DFT results

| formula | symmetry | case | measured | method | remark | result |
|---|---|---|---|---|---|---|
| BiSbSe3 | No. 160 | 2D slab, 2 layers thick | - | PBE+D3(BJ) | - | energy of cleavage 0.4 J m-2 |
| CdS | P63/mmc | - | CdS (P63mc): formation enthalpy = -144 kJ/mol, or -0.746 eV/atom (298 K) | PBEsol | - | ΔEf -0.5 eV per atom |
| TiWO5 | No. 31 | (100) face, 9.5 Å thick layer | - | PET-OMAD-S (machine-learned potential) | - | surface energy per unit area 0.8 J m-2 |
| ordered PtGe0.5Si0.5 | No. 6 | point defect Si_i×, 32-atom simulation cell, with respect to the elemental phases | - | rev-vdW-DF2 | doubtful: it includes the strain energy of another functional's geometry | formation energy 4.0 eV |
| Zr2InC MAX phase | No. 194 | point defect v_Zr×, 32-atom simulation cell, with respect to the elemental phases | - | PBEsol | - | formation energy 5.7 eV |
| TaNbWP3 | No. 38 | - | - | SevenNet-0 (machine-learned potential) | - | volume 15 Å3/atom |
| Hf3Si3P8 | Imm2 | neutral P interstitial, 28-atom cell, from the pure elements | - | PBE | doubtful: it includes the strain energy of another functional's geometry | formation energy 1.3 eV |
| MgAl2O4 | No. 74 | - | - | PBE | - | computed largest gap near EF 4.766 eV; computed energy separation between the highest filled and lowest empty states 4.766 eV |
| Ti2ZrCN2 | No. 156 | (11-20) face, 9.3 Å thick layer | - | LDA | - | E_vac − EF 3.2 eV |
| BaFe2PAs | No. 107 | - | - | PET-OMat-S (machine-learned potential) | - | ΔEf -0.7 eV per atom |
| NaSb3F10 | P63 | Pb substituting for Sb, 1 in 6 | - | r2SCAN | - | total spin moment ms of the cell 1 Bohr magnetons; maximum spin magnetic moment on a single atom 0.130 Bohr magnetons |
| Hf3GeO8 | No. 12 | - | - | MACE-MPA-0+D3(BJ) (machine-learned potential) | - | ΔEf -3.2 eV per atom |
| ordered In0.5Ga0.5N | No. 26 | - | In0.5Ga0.5N (alloy, wurtzite, P63mc): band gap = 1.75 eV (film, 295 K, optical absorption) | GLLB-SC | - | computed energy gap 1.2 eV |
| Ti2CN | No. 166 | point defect H_i×, supercell size: 28 atoms | - | PBE | - | largest host-atom relaxation distance 0.110 Å |
| VNiSi | No. 216 | neutral vanadium-on-nickel antisite defect, supercell size: 24 atoms | - | PBE | - | mean outward NN displacement Δr around the defect 0.006 Å; largest host-atom relaxation distance 0.023 Å |
| Fe | No. 63 | - | Fe (Im-3m): volume = 11.84 Å³/atom (diffraction) | SevenNet-l3i5 (machine-learned potential) | - | volume 10 Å3/atom |
| IrNi2Cu | Pmmm | - | - | optB86b-vdW | - | magnetic moment 0.1 μB per atom |
| TiSiO4 | No. 3 | - | - | PBE | - | cell parameter a 5.920 Å; lattice constant b 5.409 Å; cell parameter along the c axis 9.377 Å |
| Ta | Im-3m | (110) surface, 9.3 Å film | work function = 4.8 eV (bcc, (110) face) | PBE | - | E_vac − EF 5.0 eV |
| HfRh3 | No. 221 | - | - | WC | - | electronic density of states near the Fermi level (within about 0.4 eV) 0.925 states/eV per atom |
| LaLuO3 | - | thin film exposing the (11-20) face, thickness ≈ 8 Å, indices referred to the ordered cell | - | PBE | - | electron affinity (EA) 1.4 eV |
| Ru2CoNi | No. 47 | - | - | r2SCAN+rVV10 | - | electronic density of states near the Fermi level (within about 0.2 eV) 1.083 states/eV per atom; average vF 3.846 10⁵ m/s; spin polarisation near the Fermi level -8.69 %; maximum spin magnetic moment on a single atom 1.447 Bohr magnetons |
| Ga3AlIn2Sb6 | Cm | - | - | MACE-MPA-0 (machine-learned potential) | - | incompressibility 38 GPa |
| WZ InAs | - | - | InAs (F-43m): volume = 27.79 Å³/atom (diffraction) | PET-OMAD-S (machine-learned potential) | - | volume 28 Å3/atom |